- orthorhombic Al$_{3}$PAs$_{2}$ [Imm2, #44], +2% uniaxial deformation along [010]: GFN1-xTB (tight binding) cell volume per atom 21.7 Å3/atom
- monoclinic InGa$_{2}$AlSb$_{4}$ [Cm, #8]: LDA cell volume per atom 29.7 Å3/atom
- rhombohedral MnCu [R$\bar{3}$m, #166]: PET-OMat-S (machine-learned potential) cell volume per atom 12.1 Å3/atom
- monoclinic Ag$_{2}$TaNbO$_{6}$ [Cm, #8]: PBE cell volume per atom 12.8 Å3/atom
- orthorhombic WFe [Cmmm, #65], (001) in-plane biaxial strain of -3.6%: PBEsol cell volume per atom 12.8 Å3/atom
- trigonal MgHg$_{3}$O$_{4}$ [P3m1, #156]: BLYP cell volume per atom 17.5 Å3/atom
- Ba2GeO4 [Pnma]: SevenNet-0 (machine-learned potential) cell volume per atom 17.7 Å3/atom
- rhombohedral Sn$_{5}$GeSi$_{4}$ [R3m, #160], (11$\bar{2}$0) in-plane biaxial strain of -2%: PET-MAD-S 1.6 (machine-learned potential) cell volume per atom 26.8 Å3/atom
- cubic MnTe$_{2}$ [Pa$\bar{3}$, #205]: LDA (remark: doubtful) cell volume per atom 20.0 Å3/atom [lab value: volume = 27.89 Å³/atom (diffraction)]
- trigonal SnGe$_{3}$ [P$\bar{3}$m1, #164], (0001) in-plane biaxial strain of -0.8%: PBEsol cell volume per atom 25.4 Å3/atom
- orthorhombic TiNbAl$_{2}$ [Amm2, #38]: PBEsol cell volume per atom 16.1 Å3/atom
- trigonal TiMoN$_{2}$ [P$\bar{3}$m1, #164], (0001) in-plane biaxial strain of +1.5%: r²SCAN cell volume per atom 10.1 Å3/atom
- YInGa2O6 [R3]: PBEsol cell volume per atom 11.6 Å3/atom
- tetragonal Sr$_{2}$TiMnO$_{6}$ [P4/mmm, #123], +2.4% uniaxial deformation along [110]: PBEsol (remark: not the ground state) cell volume per atom 11.5 Å3/atom
- monoclinic Ag$_{3}$Cu$_{3}$Sn$_{2}$ [Pm, #6], (100) in-plane biaxial strain of -1%: PBE cell volume per atom 17.0 Å3/atom
- In6SbAs5 [P3m1]: r²SCAN cell volume per atom 29.6 Å3/atom
- orthorhombic Al$_{4}$GeSiS$_{10}$ [Pmn2$_{1}$, #31]: PET-OMat-S (machine-learned potential) cell volume per atom 21.9 Å3/atom
- rhombohedral PtCu$_{2}$Al [R3m, #160]: optB88-vdW cell volume per atom 13.5 Å3/atom
- tetragonal CaMnSb$_{2}$ [I4/mmm, #139]: PET-OMat-S (machine-learned potential) (remark: not the ground state) cell volume per atom 25.1 Å3/atom
- tetragonal TiZnGa$_{2}$ [P4/mmm, #123], +0.5% uniaxial deformation along [001]: PET-OMat-S (machine-learned potential) cell volume per atom 15.4 Å3/atom
- monoclinic GeSi$_{2}$O$_{6}$ [C2, #5], (001) in-plane biaxial strain of +2%: PBEsol cell volume per atom 13.5 Å3/atom
- monoclinic Ta$_{5}$Pt$_{3}$Si$_{8}$ [Pm, #6], (001) in-plane biaxial strain of +0.75%: r²SCAN cell volume per atom 15.2 Å3/atom
- TlGaSeTe [P-3m1]: LDA cell volume per atom 29.3 Å3/atom
- orthorhombic NbRuCo [Imma, #74], (100) in-plane biaxial strain of -1%: PBEsol cell volume per atom 13.6 Å3/atom